Crystal  Space group  Case  Theory  Remark  Result  experimental value
CuAu-ordered copper indium disulfide  #115  under uniaxial strain of +2% in the [100] direction, other dimensions fixed  r²SCAN  -  computed direct band gap 0.224 eV  unstrained CuInS2 (chalcopyrite, I-42d): band gap = 1.55 eV (single crystal, 4.2 K, photoluminescence)
NiSnI6  #146  -  rev-vdW-DF2  -  CBM effective mass 0.94 mₑ  -
CdSeMoO6  -  freestanding sheet, ε_biax = +1% in plane  GGA-PBEsol  -  ionization energy 8.45 eV  -
LaLuNb2O8  #82  -  AM05  -  mean atomic volume 12.8 Å³/atom  -
NaZnAs  #129  +0.75% isotropic strain within the (001) plane  GGA-PBE  -  mean atomic volume 21.1 Å³/atom  -
TiSiN  #119  -  PET-MAD-S 1.6 (machine-learned potential)  -  formation energy -0.59 eV per atom  -
Hf4CrCN4  R3m  -  r²SCAN  -  magnetic moment 0.23 μ_B/atom  -
tetragonal PbTiO3  P4mm  -2.25% uniaxial strain along [001], other dimensions held  GGA-PBEsol  -  mean electronic dielectric constant ε_∞ 6.376; orientationally averaged refractive index in the long-wavelength limit 2.525; optical anisotropy Δn (n_e − n_o) -0.074  unstrained PbTiO3 (P4mm): electronic permittivity = 7 (300 K); unstrained PbTiO3 (tetragonal, P4mm): refractive index = 2.75 (at 589 nm)
Sn2TiS3Se3  -  sheet  HSE  doubtful  ionization energy 6.39 eV  -
ordered In0.5Ga0.5N  #115  -  GGA-PBE  -  bulk elastic modulus 141 GPa  -
VMn3O8  Pmmm  -  MACE-MPA-0 (machine-learned potential)  without LO-TO splitting  highest Γ-point phonon frequency 540 cm-1  -
Au (gold)  -  -  SevenNet-l3i5 (machine-learned potential)  -  G_VRH 9.85 GPa; Hill Young's modulus E_H 28.88 GPa; C11 154.2 GPa; C12 131.5 GPa; C44 8.96 GPa; Voigt-Reuss-Hill Poisson ratio ν_VRH 0.465  shear modulus = 28 GPa (fcc, 293 K), Young's modulus = 77 GPa (298 K, commercial purity), C11 = 201.6 GPa (single crystal, 0 K), C12 = 163 GPa (fcc, 298 K), C44 = 42 GPa (fcc, 298 K), Poisson's ratio = 0.42 (fcc)
SnSe2 (stannic selenide)  -  freestanding sheet, ε_biax = -1.2% in plane  HSE06@PBE  -  computed direct band gap 1.744 eV  -
ordered Sn0.25Si1.25Ge0.5C  #156  -2.4% [1-100] uniaxial strain  GGA-PBE  -  mean strain normal to the load axis 0.555 %  -
InGaMgO4  #160  +3% isotropic strain within the (0001) plane  r²SCAN  -  computed direct band gap 2.615 eV  -
CoCuAl2  #123  -  GGA-PBEsol  -  DOS near E_F (about ±0.2 eV) 0.418 states/eV per atom; mean carrier speed at the Fermi energy 5.194 10⁵ m/s; electron spin polarization in an energy window around E_F -0.35 %; largest atomic spin magnetic moment 0.447 μ_B  -